Sn3HfS7Se [R3m], -1.6% (0001) biaxial strain by DFT (PBEsol) => direction-averaged hole mass mh (harmonic mean) 0.777 mₑ, strain energy Es 3.582 meV per atom, mean biaxial stress (tension positive) -1.512 GPa
PtRu [Pm-3m] by r²SCAN-L => mean atomic volume 15.1 Å³/atom
Co2BC3 [Fmmm] by DFT (PBEsol) (remark: doubtful) => DOS spin polarization near EF -7.87 %, maximum local spin moment 0.219 μ_B
lithium tantalate [R-3c] by r²SCAN+SOC => mean atomic volume 10.6 Å³/atom; vs observed: LiTaO3 (R3c): volume 10.57 Å³/atom (293 K, diffraction)
Ru2NiPtSi2 [P4/mmm] by DFT (PBEsol) => mean atomic volume 12.6 Å³/atom
Sn9Si2C [P3m1], ε_[1-100] = -0.8%, uniaxial by MS-B86bl => theoretical bandgap 0.00 eV
V2S5 [Pmmn] by r2SCAN meta-GGA => direction-averaged hole mass mh (harmonic mean) 1.071 mₑ
Mn2MgCl6 [C2/m] by DFT-LDA (remark: not the ground state; doubtful: it includes the strain energy of another functional's geometry) => formation energy per atom -1.50 eV atom⁻¹